With r²SCAN, we obtain for Li2Mn3Ga2Te8 in F222, no. 22 a net spin moment of 0.00 μB per atom. Calculations on BaI2 in Fm-3m with r²SCAN yield an average volume per atom of 48.0 Å3/atom. Measurements on BaI2 (Pnma) find a volume of 42.18 Å³/atom (diffraction). Calculations on NbCo2 in C2/m, no. 12 with r²SCAN+rVV10 yield a maximum local moment m_max of 1.88 μB, a saturation magnetisation μ_0M_s of 0.00 T and an absolute DOS spin polarization at EF of 0.00 %. With r²SCAN+rVV10, we obtain for Al2HfSe5 in P63mc a calculated density of 5.47 g/cm^3, an energy above the convex hull of competing phases of 17 meV per atom and an energy of cohesion of 4.65 eV/atom. Calculations on the (02-21) surface of Y2Fe3Ru in R-3m with r²SCAN yield a vacuum work function of 3.26 eV. Calculations on BeB2C2 in Cc, no. 9 with r²SCAN yield a net spin moment of 0.00 μB per atom. With r²SCAN+rVV10, we obtain for phoenicochroite (Pb2CrO5) a calculated density of 7.21 g/cm^3, an energy above the convex hull of competing phases of -26 meV per atom and an energy of cohesion of 4.72 eV/atom. When it is measured, the density is 7.073 g/cm³ (phoenicochroite, from unit cell, X-ray). Calculations on CaY5Co6C6 in P-4m2 with r²SCAN yield a heat of formation of -0.29 eV/atom. With r²SCAN+DMFT at 600 K with J = 0.6 eV and a fixed double counting, paramagnetic, we obtain for Ca2NiCoN2 in P4_2/mnm, no. 136 (j: 0.6, double counting: fixed, bands: r2scan, kelvin: 600) a DMFT gap in the paramagnetic phase of 0.0 eV and a maximum persistent local magnetic moment along one axis in the paramagnetic state (DMFT) of 0.70 μB. With r²SCAN+rVV10, we obtain for AcTlPo2 in R-3m, no. 166 a calculated density of 8.46 g/cm^3, an energy above the convex hull of competing phases of 20 meV per atom and an energy of cohesion of 3.87 eV/atom. With r²SCAN, we obtain for Ba2La2NbAs5 in P2_1/m, no. 11 a calculated density of 5.58 g/cm^3, an energy above the convex hull of competing phases of 70 meV per atom, an energy of cohesion of 4.62 eV/atom and a N(EF) of 0.05 per eV per atom. With r²SCAN, we obtain for CaLaO2 in P-3m1, no. 164 an average volume per atom of 19.4 Å3/atom. Calculations on a (201)-oriented surface of Ge3MoO8 in C2/m, no. 12 with r²SCAN yield an E_surf of 1.19 J/m^2. Calculations on VMn2Co3B3 in Pmma, no. 51 with r²SCAN yield a maximum local moment m_max of 2.81 μB, a saturation magnetisation μ_0M_s of 1.25 T, an absolute DOS spin polarization at EF of 62 % and an E(lowest non-FM order) − E(FM) of 58.1 meV per magnetic atom. With r²SCAN+rVV10, we obtain for AgCu2Se2 in P2_1/m, no. 11 an average volume per atom of 18.5 Å3/atom. Calculations on a (11-20)-oriented surface of ZnGaAlAs2Se in P3m1, no. 156 with r²SCAN yield an E_surf of 0.66 J/m^2.